Computed values

When NbWB [#63] is calculated with r²SCAN+SOC, the volume is 12.9 Å³ per atom. We ran DFT-LDA on a substitutional Zn impurity at the Al site (next to 1 As and 3 P) in Ga₃Al₃P₅As [#3] (1 in 6) (remark: doubtful: it includes the strain energy of another functional's geometry) and found that its substitution energy is 1.39 eV. We ran HSE06 hybrid DFT on a substitutional Bi impurity at the Te site in CaScCuS₂Te [#63] (1 in 6) and found that its calculated gap between filled and empty levels is 0.000 eV. We ran rVV10 on Ni₅GaBi [#123] and found that its density of states within about 0.4 eV of the Fermi level is 0.741 states/eV per atom. We ran r2SCAN meta-GGA on Y₃ScO [#166] and found that its lattice constant a is 6.895 Å and its lattice constant c is 8.447 Å. When the (11-20) SrAu₂AgAl₂ surface [#164] (8.8 Å film) is calculated with HSE06 hybrid DFT (remark: doubtful: it includes the strain energy of another functional's geometry), the surface energy is 0.95 J/m². We ran DFT (PBEsol) on GdCd3 [P63/mmc] and found that its lattice constant a is 6.563 Å, its lattice constant c is 4.899 Å, its density is 8.986 g/cm³, its mean distance to the nearest neighbour is 3.075 Å and its mean distance from Gd to its 12 nearest neighbours is 3.212 Å. Experimentally, GdCd3 (P63/mmc) has a = 6.623, c = 4.933 Å (powder X-ray diffraction). We ran HISS on the (110) surface of Zr3Ag5 [P4/mmm] (7.1 Å film) and found that its work function is 4.09 eV. When the (100) Nb₄CrN₅ surface [#87] (6.9 Å film) is calculated with HSE06 hybrid DFT, the net magnetic moment is 0.30 μB per atom. When a substitutional Sr impurity at the Na site in NaBC [#194] (12.5% Sr) is calculated with DFT (PBEsol) (remark: doubtful), the net spin moment of the cell is 0.333 μB and the largest spin moment on one atom is 0.043 μB. When a neutral Ir-on-Y antisite in CaYIr4 [F-43m] (24-atom cell) is calculated with r²SCAN+SOC, the density of states within about 0.4 eV of the Fermi level is 0.807 states/eV per atom. When stannite-type Cu₂ZnSnS₄ is calculated with DFT (PBEsol), the volume is 19.4 Å³ per atom. Measurements on Cu2ZnSnS4 (I-4) find a volume of 20.02 Å³/atom (293 K, diffraction). We ran r2SCAN meta-GGA on the (100) surface of YbCuAs2 [P4/nmm] (9.7 Å film) (remark: doubtful) and found that its density of states within about 0.2 eV of the Fermi level is 1.386 states/eV per atom. We ran HSE06 hybrid DFT on the (110) KBaHgSb surface [#216] (8.7 Å film) and found that its surface energy is 0.35 J/m². When Cr₁₂PdRh₃ [#202] is calculated with PET-OMat-S (machine-learned potential), the transverse speed of sound in a polycrystal is 2.928 km/s and the elastic Debye temperature is 422.3 K. When Ge substituting for Al (site 4 of 4) in InAl2P3 [P3m1] (1 in 16) is calculated with DFT (PBEsol), the substitution energy is 1.64 eV.